Calculated properties

Föppl-structure Li2O2 by r2SCAN -> volume 8.0 Å^3/atom; vs measured: volume 8.37 Å³/atom (diffraction)
Al6As4O15 in C2/c by r2SCAN -> volume 12.9 Å^3/atom
Ca5PtAu2 in Pbam by r2SCAN -> volume 27.4 Å^3/atom
PbTl in P63/mmc by r2SCAN -> volume 30.6 Å^3/atom
Zr2ScB2N2 in R-3m by optB86b-vdW -> volume 11.0 Å^3/atom
ZnLaPO in P4/nmm by HSE06 -> volume 18.2 Å^3/atom
Hf3TaBe4Ge4 in P-3m1 by r2SCAN -> volume 14.3 Å^3/atom
MnCuLu2O6 in P21/c by r²SCAN+U -> volume 10.6 Å^3/atom
BaMgSn2Te2O12 in P312 by r2SCAN -> volume 13.7 Å^3/atom
RaLuAcTiO6 in F-43m by PBE0 -> volume 14.2 Å^3/atom
Y2LiO3 in Immm by r2SCAN -> volume 11.8 Å^3/atom
Ga2MgGeSb4 in I-4 by r²SCAN+rVV10 -> volume 29.8 Å^3/atom
Ti2YLaO4N2 in Pc by r2SCAN -> volume 11.9 Å^3/atom
NiMgO3 in R-3 by r²SCAN+U+rVV10 -> volume 9.2 Å^3/atom
Ag4La4Tl2Te9 in C2/m by r2SCAN -> volume 33.5 Å^3/atom
LiMnCuAl in F-43m by r2SCAN -> volume 13.3 Å^3/atom